DFT results

At the DFT-r2SCAN level, trigonal Tl2LiTiCl6 in P-3m1 shows a volume of 25 Å³/atom. According to DFT-PBEsol, hexagonal Sr2Ag2PSb in P-6m2 (at 1 GPa) has a volume of 25 Å³/atom. At the SG4 level, hexagonal WN (tungsten mononitride) in P63mc shows a volume of 12 Å³/atom. In experiments on WN (P-6m2), the volume is 10.23 Å³/atom (diffraction). According to optB88-vdW, trigonal HfSnSe4 in P-3m1 has a volume of 27 Å³/atom. According to DFT-r2SCAN, RuInO4 in P21/c (-1.5% biaxial strain in the (001) plane) has a volume of 12 Å³/atom. According to DFT-PBEsol, cubic NaBaCdBi in F-43m (remark: doubtful: two programs disagree under PBEsol) has a volume of 33 Å³/atom. According to rVV10, monoclinic Mo2ReSnS8 in Pm has a volume of 20 Å³/atom. At the rev-vdW-DF2 level, monoclinic Al3B3N5As in Cm shows a volume of 13 Å³/atom. At the DFT-r2SCAN level, tetragonal In7P5As2 in I-4m2 shows a volume of 26 Å³/atom. According to DFT-PBEsol, rhombohedral Mg2La2Pt3 in R-3m has a volume of 22 Å³/atom. According to DFT-r2SCAN, orthorhombic Fe11Si in Cmmm (FM spin arrangement) (remark: doubtful) has a volume of 12 Å³/atom. According to DFT-r2SCAN, hexagonal SiGe in P-6m2 (ε_biax = -1.5% in the (10-10) plane) has a volume of 21 Å³/atom. At the DFT-PBEsol level, PdGe in P63/mmc shows a volume of 17 Å³/atom. Measurements on PdGe (Pnma) find a volume of 15.75 Å³/atom (diffraction). At the DFT-PBEsol level, orthorhombic Ti4PtNiAl6 in Imm2 (ε_biax = +1% in the (001) plane) shows a volume of 15 Å³/atom. At the DFT-r2SCAN level, tetragonal CoZr4N5 in I4/m (FM spin arrangement) shows a volume of 12 Å³/atom. At the r2SCAN+rVV10 level, trigonal Ni5PdIn9 in P31m shows a volume of 18 Å³/atom. At the DFT-HSE06 level, monoclinic ScCrW4 in Cm shows a volume of 16 Å³/atom. According to PET-OMat-S (machine-learned potential), Ru7Co in Fm-3m (-1.6% biaxial strain in the (001) plane) has a volume of 13 Å³/atom. At the DFT-PBEsol level, trigonal Ba2SrFe3O9 in P-3m1 shows a volume of 11 Å³/atom. According to DFT-r2SCAN, orthorhombic Zr6FeCu5 in Immm has a volume of 17 Å³/atom. According to HSE06+D3(BJ), monoclinic C28H22O2S4 in P21/c (at 2 GPa) has a volume of 9 Å³/atom. As measured, C28H22O2S4 (P21/c) at ambient pressure has a volume of 10.96 Å³/atom (173 K, diffraction). At the HISS level, tetragonal Mg7CuO8 in P4/mmm shows a volume of 9 Å³/atom. According to DFT-PBEsol, trigonal SiSn in P-3m1 (-2% strain applied along the [11-20] axis) has a volume of 27 Å³/atom. According to r2SCAN+rVV10, C14H14PtO16 in P-1 has a volume of 9 Å³/atom.